Calculated properties

compound, symmetry, case, lab value, theory, remark, result
Al1 As2 Ga2 P1, I-4m2, +1% uniaxial strain along [100], -, LDA, -, "energy relative to the unstrained cell 0.823 meV/atom; uniaxial stress, positive in tension 1.226 GPa"
Cu2ZnBr4, I-42m, -, -, MACE-MPA-0+D3(BJ) (machine-learned potential), -, volume 24.7 Å³/atom
Heusler MnCo2Sn, -, +3.38% shear strain between [110] and [001], -, GGA-PBEsol, without LO-TO splitting, highest zone-center phonon frequency 265 cm-1
Hf3 N4 W1, Cmmm, -, -, MACE-MPA-0 (machine-learned potential), -, lowest optical phonon at the zone centre (negative if imaginary) -58.90 cm⁻¹
C40 CrSi2, P6222, -, smallest direct gap = 0.67 eV (optical absorption), r2SCAN+rVV10, -, calculated smallest direct gap 0.787 eV
C1 Si3 Sn1, Cm, -, -, PET-OMAD-S (machine-learned potential), -, formation energy 0.28 eV/atom
Au5 Cr1, Cmmm, "-2.25% biaxial strain in the (001) plane, other dimensions held", -, r2SCAN-L, -, net magnetic moment 0.00 μB/atom
Ca1 Co1 F6, R-3m, -, -, r²SCAN, -, largest spin moment on one atom 3.464 μB
Au1 La1 O2 S1, P21, -2.4% biaxial strain in the (001) plane, -, GGA-PBEsol, without LO-TO splitting, highest zone-center phonon frequency 575 cm-1
ordered K0.75Rb0.25I, Cmmm, -, -, r²SCAN, -, volume 46.1 Å³/atom
strontium monotelluride, P63/mmc, -1.2% uniaxial strain along [11-20], unstrained SrTe (Fm-3m): smallest direct gap = 3.6 eV (optical spectroscopy), HSE, -, calculated smallest direct gap 2.831 eV
Fe1 Ga1 In1 Mn1, Pmmm, -, -, SevenNet-l3i5 (machine-learned potential), -, highest zone-centre vibration of the computed cell 254.8 cm⁻¹
Br1 I5 Mn1 Rb2, I4mm, -, -, r²SCAN, -, density 4.432 g/cm³; mean distance to the nearest neighbour 2.943 Å; lattice constant a 7.916 Å; lattice constant c 11.24 Å; mean distance from the I site to its first shell of neighbours 2.726 Å
Sr2AgAl, Fm-3m, -, -, revTPSS, -, formation energy -0.08 eV/atom
hafnium orthosilicate, I-4m2, -, -, GGA-PBEsol, -, calculated smallest direct gap 3.993 eV
ordered W0.5Mo0.5S1.75Se0.25, P3m1, -1.5% biaxial strain in the (0001) plane, -, GFN1-xTB (tight binding), doubtful: it relaxed to a cell whose proportions differ from the given one's by over 8%, lowest optical phonon at the zone centre (negative if imaginary) 14.99 cm⁻¹
Au1 Ga1 Mg1 Y1, F-43m, +2% uniaxial strain along [110], -, r2SCAN+SOC, doubtful, density of states within about 0.2 eV of the Fermi level 0.321 states/eV per atom; mean Fermi velocity 8.522 10⁵ m/s
In2 Ir1, Fm-3m, -, -, SevenNet-0 (machine-learned potential), -, longitudinal speed of sound in a polycrystal 3.251 km/s; transverse speed of sound in a polycrystal 1.223 km/s; elastic Debye temperature 147.1 K
CsNaSeF6, P312, -2% biaxial strain in the (0001) plane, -, GGA-PBEsol, -, static dielectric constant 7.8
Br1 Cl5 Mn1 Tl2, I4mm, -, -, HSE, -, net magnetic moment 0.33 μB/atom
Ir1 K1 S2, P63/mmc, -, -, PET-OMAD-S (machine-learned potential), without LO-TO splitting, highest zone-center phonon frequency 341 cm-1
magnesium antimonate, C2/m, -, -, r²SCAN, -, mean electron effective mass 0.32 m_e
Co1 Mg1 Zr1, Cmcm, at 6 GPa, -, HSE, -, volume 17.0 Å³/atom
Ag5 As1 Y1, P4/mmm, -, -, r²SCAN, -, density 8.136 g/cm³; mean distance to the nearest neighbour 2.814 Å; lattice constant a 4.403 Å; lattice constant c 7.404 Å; mean distance from the Ag site to its first shell of neighbours 2.929 Å
Ga2 Si1 Sn1 Sr3, Imm2, +1.5% shear strain between [001] and [100], -, GGA-PBEsol, -, lowest optical phonon at the zone centre (negative if imaginary) 57.31 cm⁻¹
S2 Se2 Sn1 V1, P-3m1, "+2% biaxial strain in the (0001) plane, other dimensions held", -, OFR2, -, net magnetic moment 0.17 μB/atom
wurtzite MgS, P63mc, started as wurtzite, -, WC, -, calculated band gap 3.20 eV
Hg2Zn2S3Se, R3m, -, -, r²SCAN, -, formation energy -0.55 eV/atom
ordered GaP0.5As0.25Sb0.25, Pmm2, -, -, LDA, -, formation energy -0.29 eV/atom
K2 O4 Rb1 Re1, I-4, -, -, r²SCAN, -, volume 19.3 Å³/atom
magnesium metaniobate, P21/c, -, -, GGA-PBEsol, -, transverse speed of sound in a polycrystal 3.605 km/s; elastic Debye temperature 523.2 K
Bi1 Cl6 Cs2 Li1, Fm-3m, -, -, LDA, -, calculated smallest direct gap 3.796 eV